SiSn (Imm2), +2.4% biaxial strain in the (001) plane by DFT-LDA → V/N 26.4 Å^3/atom
In2Si2O7 (C2/m), at 6 GPa by PET-OMAD-S (machine-learned potential) → V/N 11.6 Å^3/atom; vs measured: In2Si2O7 (C2/m) at ambient pressure: volume 11.89 Å³/atom (300 K, diffraction)
Co3Fe5 (#229), (111) biaxial strain, ε = -1.5% by CHGNet 0.3.0 (machine-learned potential) → V/N 11.2 Å^3/atom
AgI2In (#140), (110) biaxial strain, ε = +1% by MACE-MPA-0 (machine-learned potential) → V/N 35.5 Å^3/atom
Al5AsP4 (#82) by PET-OMAD-S (machine-learned potential) → V/N 20.9 Å^3/atom
Ni4Hf4Ge7 (I4/mmm) by GGA-PBE → V/N 15.4 Å^3/atom
Si4TaW (#65), -2.25% [001] uniaxial strain by PET-MAD-S 1.6 (machine-learned potential) → V/N 13.6 Å^3/atom
cubic perovskite barium stannate, (110) biaxial strain, ε = +1.2% by PET-OMAD-S (machine-learned potential) → V/N 14.3 Å^3/atom; vs measured: unstrained BaSnO3 (Pm-3m): volume 13.87 Å³/atom (diffraction)
wurtzite gallium antimonide (#186), (10-10) biaxial strain, ε = -3% by GGA-PBEsol → V/N 27.4 Å^3/atom
cubic scandium nitride, (001) biaxial strain, ε = +1% by SevenNet-l3i5 (machine-learned potential) → V/N 11.6 Å^3/atom; vs measured: unstrained ScN (Fm-3m): volume 11.39 Å³/atom (diffraction)
Ge8S3Se2Te3 (C2/m), at 1.5 GPa by GGA-PBEsol → V/N 21.6 Å^3/atom
HfSiSe (hafnium silicon selenide) (#129) by PBE+D3(BJ) → V/N 17.6 Å^3/atom; vs measured: volume 18.27 Å³/atom (diffraction)
GaAl2PAs2 (Cm) by GFN1-xTB (tight binding) → V/N 22.1 Å^3/atom
Al8LaY3 (#115) by GGA-PBE → V/N 20.9 Å^3/atom
tetragonal WO3 (P4/ncc) by revTPSS → V/N 13.9 Å^3/atom; vs measured: volume 13.74 Å³/atom (diffraction)
Cu3InO7Sr2 (#47), under 8 GPa by r2SCAN meta-GGA → V/N 11.6 Å^3/atom
HfSSe3Sn (#156), (0001) biaxial strain, ε = -3% by PBE+D3(BJ) → V/N 23.3 Å^3/atom
FeGa2Gd (#65) by PET-OMat-S (machine-learned potential) → V/N 19.2 Å^3/atom
Ga5N2As3 (C2) by GGA-PBEsol → V/N 17.3 Å^3/atom
O2PbSnTe (#107) by SevenNet-l3i5 (machine-learned potential) → V/N 20.0 Å^3/atom
Li2Pt5Zn5 (Cmm2), -1% biaxial strain in the (001) plane by GGA-PBEsol → V/N 16.2 Å^3/atom
ScFe4AlN2 (P-6m2) by MACE-MPA-0 (machine-learned potential) (remark: not the ground state) → V/N 10.9 Å^3/atom
zinc-blende aluminum antimonide by PBE+D4 → V/N 29.1 Å^3/atom; vs measured: volume 28.86 Å³/atom (diffraction)
KLiTe2 (P63/mmc) by PW91 → V/N 36.1 Å^3/atom